| Crystal | Space group | System | Functional | Remark | E_vac − EF [eV] | measured |
|---|---|---|---|---|---|---|
| orthorhombic TiNbO4(010) slab | Cmmm | 13.5-Å-thick slab | DFT-PBEsol | - | 4.41 | - |
| trigonal HfSeTe | P3m1 | freestanding sheet, 1-layer-thick film | PBE+D3(BJ) | - | 4.77 | - |
| cubic Co3Fe(111) slab | Pm-3m | 6.0-Å-thick slab | DFT-PBEsol | - | 5.19 | - |
| NiGe | - | (001) thin film, t ≈ 9 Å, outermost Ge atoms replaced with Si | DFT-r2SCAN | - | 4.43 | - |
| hexagonal Mn3Pt(10-10) slab | P6_3/mmc | 8.9-Å-thick slab | DFT-PBE | doubtful | 4.61 | - |
| tetragonal RhNiAs(100) slab | P4/nmm | 3.6-Å-thick slab | DFT-r2SCAN | - | 4.86 | - |
| rock-salt NbC(110) slab | - | 14.3-Å-thick slab | DFT-PBEsol | - | 3.99 | NbC (Fm-3m): work function = 4.02 eV (298 K) |
| monoclinic NbWS4 | Pm | freestanding sheet, number of layers: 2 | DFT (LDA) | - | 6.26 | - |
| tetragonal YNi2Si2(100) slab | I4/mmm | 3.9-Å-thick slab | DFT-r2SCAN | - | 4.34 | - |
| rhombohedral Ti2CN(11-20) slab | R-3m | 6.0-Å-thick slab | DFT-PBEsol | - | 3.78 | - |
| rhombohedral TaSTe | R3m | freestanding sheet, number of layers: 2 | DFT-r2SCAN | doubtful | 4.21 | - |
| TiO | P-6m2 | (11-20) surface, 4.2 Å film | DFT-PBEsol | - | 3.40 | TiO (phase not stated): work function = 4.7 eV (photoemission spectroscopy) |
| W2MoS6 | - | Bi atom occupying a W lattice site (Bi_W) (site 1 of 2) in a sheet, 25% Bi doping | DFT-PBE | - | 5.55 | - |
| HfB2 | - | (11-20) thin film, t ≈ 8 Å, outermost Hf atoms replaced with Lu | DFT-r2SCAN | - | 3.26 | - |
| CuAl | - | (110) thin film, t ≈ 10 Å, outermost Al atoms replaced with Au | DFT-PBE | - | 4.89 | - |
| monoclinic W2Mo5(110) slab | C2/m | 13.0-Å-thick slab | DFT-PBE | - | 4.35 | - |
| WP2 | C2/m | (100) surface, 14.8 Å film | DFT-PBEsol | - | 4.66 | - |
| ScNbSi2 | Pmn21 | (100) surface, 9.2 Å film | DFT-PBE | - | 3.71 | - |
| MoSe2 | P21/m | sheet, 2 layers | DFT (LDA) | doubtful: the result may have an error that comes from the set-up or the analysis | 5.36 | MoSe2 (hexagonal monolayer, P63/mmc): work function = 4.35 eV (monolayer, film, 300 K, UPS) |
| hexagonal Nb3Te4(0001) slab | P6_3/m | 9.0-Å-thick slab | DFT-PBEsol | - | 4.43 | - |
| CoNiAl2 | - | (110) thin film, around 10 Å in thickness | DFT-PBE | - | 4.78 | - |
| BiSb3Se2Te4 | - | Ti atom occupying a Sb lattice site (Ti_Sb) (site 2 of 3) in a sheet, 1 in every 6 substituted | DFT (LDA) | doubtful | 4.38 | - |
| orthorhombic CoNi2Si6(100) slab | Immm | 7.5-Å-thick slab | DFT (LDA) | - | 5.14 | - |
| orthorhombic La3Pb7(100) slab | Cmmm | 4.8-Å-thick slab | DFT-PBE | - | 3.40 | - |